First-principles data

Q: What does HSE06 give for LiMg2IO6 in R3?
A: The calculated smallest valence-to-conduction band separation at the same k-point is 5.00 eV.

Task: estimate the r2SCAN+U result for NaLi2CoF6 in R3.
Answer: atomic volume 10.7 Å³/atom

Q: What does r2SCAN+rVV10 give for GaNbO6Sr2 in I4/m?
A: The average effective mass of the heavier carrier is 1.87 m_e and the heavier-to-lighter carrier mean effective mass ratio is 1.01.

Task: estimate the r2SCAN+rVV10 result for Br6Ge2Ra in Cmmm.
Answer: density 4.44 g cm⁻³, E_hull (compound itself excluded from the hull) 85 meV atom⁻¹ and cohesive energy 3.20 eV/atom

Q: What does PBEsol give for CdPdRa in P-62m?
A: The ω_log is 5.7 meV and the electron–phonon coupling constant times mean square phonon energy is 20 meV².

Task: estimate the r²SCAN result for CdHfF6 in R-3 (remark: without LO-TO splitting).
Answer: highest optical phonon frequency at Γ 637 cm⁻¹

Task: estimate the PBEsol, from the Fermi surface result for CuTe6Zr3 in P2_1/m.
Answer: average plasma frequency 1.69 eV

Task: estimate the phonons alone in r2SCAN, at 300 K result for CsIr2P2 in I4/mmm.
Answer: electron MFP at 300 K from r²SCAN 13.8 nm

Task: estimate the r2SCAN+rVV10 result for LiP2Sn2 in R-3m.
Answer: ΔH_f -0.21 eV/atom

Q: What does PBEsol give for H4Mg2NbRh in P4/mmm?
A: The density is 5.25 g cm⁻³ and the density of states at the Fermi level is 0.32 per eV per atom.

Q: What does r²SCAN give for delafossite CuO2Rh in R-3m?
A: The high-frequency dielectric constant is 9.72, the frequency of the softest optical mode at the Brillouin-zone center is 138 cm⁻¹, the maximum phonon frequency ω_max at Γ (with NAC) is 720 cm⁻¹ and the mean polar phonon frequency is 492 cm⁻¹.

Q: What does r2SCAN+rVV10 give for B4C4Li3 in P-6m2?
A: The density is 2.06 g cm⁻³, the cohesive energy is 5.83 eV/atom and the density of states at the Fermi level is 0.172 per eV per atom.

Q: What does r²SCAN give for Cl3LiRa in P4/mbm?
A: The total (electronic + ionic) dielectric constant is 17.6.

Task: estimate the r²SCAN result for lanarkite-type dilead molybdate.
Answer: atomic volume 17.5 Å³/atom
In experiments on it, the volume is 17.19 Å³/atom (293 K, diffraction).

Q: What does HSE06 give for PtI3 in C2/c?
A: The calculated smallest valence-to-conduction band separation at the same k-point is 1.01 eV.

Task: estimate the r²SCAN result for In2Pt in Fm-3m.
Answer: density 10.74 g cm⁻³, E_hull (compound itself excluded from the hull) -50 meV atom⁻¹, cohesive energy 4.10 eV/atom and density of states at the Fermi level 0.37 per eV per atom
As measured, it has a density of 10.94 g/cm³ (damiaoite).

Task: estimate the harmonic phonons (r2SCAN+U, with PBEsol+U's Born charges) result for layered Li2MnO3.
Answer: lowest q = 0 optical phonon wavenumber at the r2SCAN+U level (negative for an unstable mode) 207 cm⁻¹, r2SCAN+U maximum zone-center phonon frequency without the nonanalytic correction 647 cm⁻¹, lowest vibrational frequency among modes that double the unit cell (r2SCAN with Hubbard U, negative for an unstable mode) 97 cm⁻¹, largest imaginary phonon frequency (r2SCAN+U, reported as negative, 0 if none) 0 cm⁻¹, maximum phonon frequency (r2SCAN+U) 718 cm⁻¹ and centroid of the r2SCAN+U phonon DOS 418 cm⁻¹
Measurements on it find a highest zone-centre phonon of 615 cm⁻¹ (monoclinic layered, powder, Raman spectroscopy).

Q: What does PBEsol with the coupling to phonons give for Pb2Rh in Fm-3m?
A: The Sommerfeld coefficient is 5.36 mJ/(mol K²).

Task: estimate the r2SCAN+rVV10 result for Cl4Cs2Sr in I-42d.
Answer: minimum optical vibrational frequency -47 cm⁻¹ and maximum vibrational wavenumber 217 cm⁻¹

Task: estimate the HSE06 result for Cs6PtTe2 in Fm-3m.
Answer: calculated smallest valence-to-conduction band separation at the same k-point 2.24 eV

Q: What does vdW-DF3-opt2 give for In3Mo2NbS6 in P-62m?
A: The magnetization M is 0.00 Bohr magnetons per atom.

Task: estimate the r²SCAN result for NaTbMo2O8 in I-4.
Answer: ΔH_f -2.63 eV/atom

Task: estimate the r²SCAN result for Ba4ZrO6 in R-3c (temperature: 300).
Answer: phonon thermal conductivity κ_ph in the direction where it is highest, from the Boltzmann equation with r2SCAN at 300 K 2.63 W m⁻¹ K⁻¹, lattice contribution to the thermal conductivity at 300 K (directional average, single isotope per element, r2SCAN + BTE) 2.05 W m⁻¹ K⁻¹, Γ_4ph/Γ_total of heat-carrying phonons at 300 K (r2SCAN, BTE) 10 % and κ-weighted median phonon MFP (r2SCAN, BTE, 300 K) 11.5 nm

Task: estimate the HSE06 result for F6Ge2Ti in C2/m.
Answer: calculated band gap E_g 0.33 eV